First-principles data

tetragonal Ni<sub>7</sub>AlGe<sub>2</sub> (No. 139) | PET-OMat-S (machine-learned potential) | volume 12.6 Å³/atom
Ca2PbCl6 (P-31m) | rev-vdW-DF2 | volume 28.7 Å³/atom
AsOI (P-1) | rVV10 | volume 25.4 Å³/atom
zinc-blende MgSe (No. 216) | DFT-PBEsol | volume 26.1 Å³/atom
rhombohedral InAl<sub>4</sub>As<sub>4</sub>Sb (No. 160), (0001) plane strained biaxially by -0.5% | hybrid DFT (HSE06) | volume 25.0 Å³/atom
delafossite ScCuO<sub>2</sub> (No. 166), (0001) plane strained biaxially by +4.5% | r2SCAN-L | volume 13.7 Å³/atom; vs expt.: unstrained ScCuO2 (R-3m): volume = 12.75 Å³/atom (diffraction)
Ta2FeZn (P4/mmm) | DFT (LDA) | volume 14.2 Å³/atom
LaAu4Ge3 (P4/mmm) | DFT-PBEsol | volume 19.9 Å³/atom